In2LiNaTe4 (space group I422) was studied in DFT-PBE (remark: doubtful: it includes the strain energy of another functional's geometry), where its enthalpy of formation equals -0.52 eV/atom. PdTa2S6 (space group C2/m) was studied in PET-OMat-S (machine-learned potential) (remark: doubtful: it includes the strain energy of another functional's geometry), where its enthalpy of formation equals -0.84 eV/atom. TiSiO4 (space group Pmn21) was studied in DFT (LDA) (remark: doubtful: it includes the strain energy of another functional's geometry), where its enthalpy of formation equals -3.26 eV/atom. Within MS2, AlGaAs2 (space group Pmc2_1) (remark: doubtful: it includes the strain energy of another functional's geometry) is found to have an enthalpy of formation of -0.46 eV/atom. When LaSb2 (Cmce) is measured, the formation enthalpy is -276 kJ/mol (300 K, direct-reaction isoperibol calorimetry). Within DFT-PBEsol, lanthanum diantimonide (space group Cmce) is found to have an enthalpy of formation of -0.90 eV/atom. Ni3Ti5Si8 (space group Pm) was studied in WC (remark: doubtful: it includes the strain energy of another functional's geometry), where its enthalpy of formation equals -0.61 eV/atom. Within DFT-PBEsol, TiZrSiGe (space group P2_1/m) is found to have an enthalpy of formation of -0.84 eV/atom. Within DFT-PBEsol, a sheet of PdNb2Se5S is found to have an enthalpy of formation of -0.72 eV/atom. Co2MoB4 (space group Immm) was studied in DFT-r2SCAN, where its enthalpy of formation equals -0.36 eV/atom. A 2D form of Pb2Ge2SSe2Te was studied in DFT-PBE, where its enthalpy of formation equals -0.24 eV/atom. Within revPBE, AlGa2YN4 (space group Pm) (remark: doubtful: it includes the strain energy of another functional's geometry) is found to have an enthalpy of formation of -0.63 eV/atom. Within DFT-PBEsol, AlIn5As2P4 (space group Pmm2) is found to have an enthalpy of formation of -0.25 eV/atom. Zn2Cd3S5 (space group Cm) was studied in PET-OMAD-S (machine-learned potential), where its enthalpy of formation equals -0.70 eV/atom. BiSbSeTe2 (space group R3m) was studied in revPBE+D3(BJ) (remark: doubtful: it includes the strain energy of another functional's geometry), where its enthalpy of formation equals -0.24 eV/atom. Fe3NiP2 (space group Pmn21) was studied in PET-OMat-S (machine-learned potential), where its enthalpy of formation equals -0.49 eV/atom. Nb2Se3 (space group P2_1/m) was studied in DFT-r2SCAN (remark: doubtful: it includes the strain energy of another functional's geometry), where its enthalpy of formation equals -1.00 eV/atom.